monoclinic sodium manganese bismuth oxide Na3Mn2BiO6 [C2/m], P = 5 GPa by PBEsol+DMFT → calculated energy gap 1.98 eV
orthorhombic barium gallium tantalum oxide Ba4GaTaO8 [Cmmm] by r2SCAN (remark: doubtful) → CBM effective mass 0.54 mₑ
monoclinic strontium bismuth oxide Sr2Bi2O7 [C2/m] by PBEsol → bulk modulus 67 GPa
CuMnO2 [P-1] by MS2 → maximum spin magnetic moment on a single atom 3.587 μB [observed: ordered moment = 3.03 μB (triclinic low-temperature crednerite (C-1 setting), for Mn, 4 K, neutron powder diffraction)]
Cd2HgZnTe4 [Pm] by r2SCAN → volume per atom 33.6 A^3/atom
monoclinic C20H12F2N4O4 [Cc] by SevenNet-l3i5+D3(BJ) (machine-learned potential) → heat of formation -0.26 eV atom⁻¹
Ca5Ga2P4 [Cmce], at 6 GPa by r2SCAN → maximum first-shell bond length around phosphorus 2.764 Å, volume strain εV -12.24 %
triclinic C6H8O4 [P1], P = 3 GPa by LDA (remark: doubtful: the cell's symmetry or starting geometry may have kept it from a lower structure) → reciprocal of the direction-averaged inverse hole effective mass 3.880 mₑ
hexagonal yttrium lithium oxide YLiO2 [P6_3/mmc] by MACE-MPA-0 (machine-learned potential) (remark: without LO-TO splitting) → maximum zone-center phonon frequency (no LO-TO splitting) 859 cm^-1
rhombohedral barium selenide Ba4Se3 [R-3m] by PBEsol → crystallographic density Dx 4.663 g/cc, mean nearest-neighbour (NN) spacing 3.214 Å, unit cell dimension a 4.598 Å, c-axis length 45.87 Å, average distance from the Ba site to its first coordination shell 3.247 Å
KLi3S2 [R-3m] by RPA@r2SCAN → heat of formation -1.44 eV atom⁻¹
orthorhombic ordered LaP0.25Sb0.25As0.5 [Cmmm], (001)-plane biaxial strain: -2.25%, cell clamped out of plane by r2SCAN → mean nearest-neighbour (NN) spacing 3.025 Å, minimum first-shell distance around Sb 3.143 Å, maximum first-shell bond length around antimony 3.172 Å
tetragonal Ti2IrPtNi2Ga2 [P-4m2], lattice fixed to that of Ti2IrPtNi2Al2 by HSE06 → calculated energy gap 0.00 eV
tetragonal Ca-Pd-Cu-Ga compound CaPdCuGa2 [I-4m2], P = 2.5 GPa by r2SCAN → crystallographic density Dx 6.488 g/cc, mean nearest-neighbour (NN) spacing 2.613 Å
rhombohedral GeAs2Te4 [R-3m], (0001) in-plane biaxial strain of -0.5% by r2SCAN+rVV10 → unit cell dimension a 4.069 Å, c-axis length 40.54 Å, crystallographic density Dx 6.281 g/cc, mean nearest-neighbour (NN) spacing 2.870 Å, minimum first-shell distance around Te 2.825 Å, maximum first-shell bond length around tellurium 2.996 Å [observed: unstrained GeAs2Te4 (trigonal, R-3m): a = 4.083, c = 40.38 Å, density = 6.26 g/cm³ (X-ray density)]
orthorhombic PbAu2GeO4 [I222] by MACE-MPA-0 (machine-learned potential) → heat of formation -0.86 eV atom⁻¹
cubic chromium silicide Cr7Si [Pm-3] by r2SCAN → heat of formation 0.15 eV atom⁻¹
rhombohedral Cd3Zn4S5Se2 [R3m], lattice fixed to that of Mg3Zn4S5Se2 by HSE06 → calculated minimum direct band gap 1.820 eV
monoclinic Sr-Ru-Cu-Zn compound Sr2RuCuZn6 [C2/m] by HSE06 → heat of formation -0.16 eV atom⁻¹
orthorhombic tantalum osmium phosphide TaOsP [Pnma] by BLYP → D(E) averaged from about 0.4 eV below to about 0.4 eV above EF 0.392 states/eV per atom
monoclinic SOI2 [P2_1/c], P = 1 GPa by CAM-B3LYP → calculated energy gap 4.65 eV
C6H14Cl2N2O2Zn [P-1] by rVV10 → unit cell dimension a 6.998 Å, b 8.591 Å, c-axis length 10.57 Å, crystallographic density Dx 1.666 g/cc, mean nearest-neighbour (NN) spacing 1.231 Å, minimum first-shell distance around Zn 2.069 Å
tetragonal ordered NiGe0.5Si0.5 [P4/nmm], (001) in-plane biaxial strain of -1.5% by PBEsol (remark: doubtful) → D(E) averaged from about 0.2 eV below to about 0.2 eV above EF 0.294 states/eV per atom, E_strain 5.120 meV atom⁻¹
hexagonal Cu-Al-Pt compound Cu10AlPt [P-62m] by MACE-MPA-0 (machine-learned potential) → elastic constant C44 37.95 GPa, VRH Poisson's ratio 0.351, longitudinal wave velocity of the polycrystalline aggregate 4.563 km s⁻¹, vt (polycrystal) 2.188 km s⁻¹, Debye temperature from elastic constants 315.6 K
trigonal palladium scandium telluride Pd2ScTe3 [P-3m1] by MACE-MPA-0 (machine-learned potential) → softest optical mode frequency at q = 0 (negative if unstable) -49.76 cm^-1
trigonal scandium indium sulfide ScInS2 [P-3m1] by SG4 → heat of formation -1.24 eV atom⁻¹
Zn3SnPb2As3Sb3 [Cm] by HSE06 → heat of formation -0.07 eV atom⁻¹
NdAlSi2 [P-3m1] by HISS → calculated energy gap 0.00 eV
trigonal zirconium carbide Zr6C [P-31m] by PBEsol → bulk modulus 107 GPa
orthorhombic CH4N2O [Pnma], P = 2 GPa by rVV10 → volume per atom 7.3 A^3/atom
tetragonal V-Mo-Sn compound VMo5Sn2 [P-4m2] by TM → heat of formation -0.12 eV atom⁻¹
tetragonal ordered Ta4CoAl0.5Ga0.5 [P422], (001) in-plane biaxial strain of -1% by PET-OMat-S (machine-learned potential) → E_strain 3.456 meV atom⁻¹, direction-averaged in-plane stress σip (positive for tension) -3.463 GPa